Calculated properties

PBEsol run on Fe2MgO3, (001)-cut slab, about 13 Å thick, with Ni for the outermost Fe (remark: doubtful) finished: density of states N(E) averaged over approximately EF ± 0.2 eV = 0.559 states/eV per atom, spin polarization P close to the Fermi level = -70.58 %
LDA run on NiSi2 [Fm-3m], (111) surface, 18.9 Å film finished: density of states N(E) averaged over approximately EF ± 0.2 eV = 0.325 states/eV per atom
vdW-DF run on NbS2 [P-3m1, #164], atomically thin sheet, 1 layer finished: density of states N(E) averaged over approximately EF ± 0.2 eV = 0.690 states/eV per atom
PBEsol run on L11 NiCu [R-3m], (10-10) surface, 3.6 Å film finished: density of states N(E) averaged over approximately EF ± 0.2 eV = 1.296 states/eV per atom, spin polarization P close to the Fermi level = -68.91 %, largest atomic spin magnetic moment = 0.634 Bohr magnetons
r²SCAN run on VGeSn [Fdd2], (010) surface, 6.7 Å film finished: density of states N(E) averaged over approximately EF ± 0.2 eV = 0.794 states/eV per atom, spin polarization P close to the Fermi level = 34.80 %, largest atomic spin magnetic moment = 2.278 Bohr magnetons
optB88-vdW run on MoW4(110) surface [C2/m, #12], 4.2 Å film finished: density of states N(E) averaged over approximately EF ± 0.2 eV = 1.029 states/eV per atom
PBE run on In3Y, (111)-cut slab, about 11 Å thick, with Pb for the outermost In (remark: doubtful) finished: density of states N(E) averaged over approximately EF ± 0.2 eV = 0.472 states/eV per atom
LDA run on FeB [I4_1/amd, #141] finished: density of states N(E) averaged over approximately EF ± 0.2 eV = 0.687 states/eV per atom, spin polarization P close to the Fermi level = -71.25 %, largest atomic spin magnetic moment = 1.441 Bohr magnetons; vs measured: FeB (Pnma): ordered moment 1.1 μB (for Fe, 4 K, magnetisation)
PW91 run on PtSeTe [P3m1] finished: density of states N(E) averaged over approximately EF ± 0.2 eV = 0.329 states/eV per atom
PBE run on cubic TiH2 finished: density of states N(E) averaged over approximately EF ± 0.2 eV = 0.582 states/eV per atom, mean magnitude of the group velocity on the Fermi surface = 1.897 10⁵ m/s
r²SCAN run on RuCo [R-3m, #166] finished: density of states N(E) averaged over approximately EF ± 0.2 eV = 1.253 states/eV per atom, mean magnitude of the group velocity on the Fermi surface = 4.098 10⁵ m/s, spin polarization P close to the Fermi level = -10.08 %, largest atomic spin magnetic moment = 1.846 Bohr magnetons
LDA run on 1T-CrTe2, atomically thin sheet, 1 layer finished: density of states N(E) averaged over approximately EF ± 0.2 eV = 0.727 states/eV per atom, spin polarization P close to the Fermi level = 73.98 %, largest atomic spin magnetic moment = 2.553 Bohr magnetons
PBEsol run on InCo2Sb [C2/m, #12] finished: density of states N(E) averaged over approximately EF ± 0.2 eV = 0.752 states/eV per atom
PBEsol run on rutile VO2(100) surface, 13.7 Å film finished: density of states N(E) averaged over approximately EF ± 0.2 eV = 0.471 states/eV per atom, spin polarization P close to the Fermi level = 91.09 %, largest atomic spin magnetic moment = 1.261 Bohr magnetons
r2SCAN+D3(BJ) run on SnGe [P6_3mc, #186] finished: density of states N(E) averaged over approximately EF ± 0.2 eV = 0.017 states/eV per atom
vdW-DF-cx run on NbSe2 [P63/mmc], sheet, 2 layers finished: density of states N(E) averaged over approximately EF ± 0.2 eV = 0.894 states/eV per atom
r²SCAN run on Ni2CoSi6(100) surface [Immm, #71], 5.6 Å film (remark: doubtful) finished: density of states N(E) averaged over approximately EF ± 0.2 eV = 0.461 states/eV per atom
PBEsol run on GaIn2AsSb2(010) surface [Imm2, #44], 11.4 Å film (remark: doubtful) finished: density of states N(E) averaged over approximately EF ± 0.2 eV = 0.447 states/eV per atom
r²SCAN run on ZrTiNTe2 [R3m, #160] finished: density of states N(E) averaged over approximately EF ± 0.2 eV = 0.382 states/eV per atom
r²SCAN run on AlMn2Sb(001) surface [P2_1, #4], 14.8 Å film finished: density of states N(E) averaged over approximately EF ± 0.2 eV = 0.561 states/eV per atom, spin polarization P close to the Fermi level = -33.66 %, largest atomic spin magnetic moment = 3.735 Bohr magnetons
LDA run on Al2Cu [P-3m1], (0001) surface, 12.4 Å film finished: density of states N(E) averaged over approximately EF ± 0.2 eV = 0.418 states/eV per atom
PBE run on TaVC2(110) surface [P4/mmm, #123], 8.6 Å film finished: density of states N(E) averaged over approximately EF ± 0.2 eV = 0.572 states/eV per atom
vdW-DF-cx run on Ni2Pd(11-20) surface [P-3m1, #164], 6.6 Å film finished: density of states N(E) averaged over approximately EF ± 0.2 eV = 1.877 states/eV per atom, spin polarization P close to the Fermi level = -76.05 %, largest atomic spin magnetic moment = 0.838 Bohr magnetons
PBE run on NiAs-type BiPt(11-20) surface, 4.4 Å film (remark: doubtful) finished: density of states N(E) averaged over approximately EF ± 0.2 eV = 0.460 states/eV per atom
revPBE+D3(BJ) run on vulcanite (CuTe), atomically thin sheet, 4 layers finished: density of states N(E) averaged over approximately EF ± 0.2 eV = 0.383 states/eV per atom
PBE run on Al2CuIr [P4/mmm, #123] finished: density of states N(E) averaged over approximately EF ± 0.2 eV = 0.267 states/eV per atom, mean magnitude of the group velocity on the Fermi surface = 7.147 10⁵ m/s
PBEsol run on NiIrGe2 [P2_1/m, #11] finished: density of states N(E) averaged over approximately EF ± 0.2 eV = 0.274 states/eV per atom
optB88-vdW run on TaGe2 [P6222], (0001) surface, 13.6 Å film finished: density of states N(E) averaged over approximately EF ± 0.2 eV = 0.637 states/eV per atom
PBEsol run on W2Hf2N5 [C2/m, #12] finished: density of states N(E) averaged over approximately EF ± 0.2 eV = 0.210 states/eV per atom
LDA run on hcp Ag(0001) surface, 16.4 Å film finished: density of states N(E) averaged over approximately EF ± 0.2 eV = 0.304 states/eV per atom
PBEsol run on rock-salt TiN [Fm-3m], (110) surface, 13.4 Å film finished: density of states N(E) averaged over approximately EF ± 0.2 eV = 0.417 states/eV per atom
PBEsol+D3(BJ) run on SnCdP2 [R3m, #160] finished: density of states N(E) averaged over approximately EF ± 0.2 eV = 0.154 states/eV per atom, mean magnitude of the group velocity on the Fermi surface = 3.435 10⁵ m/s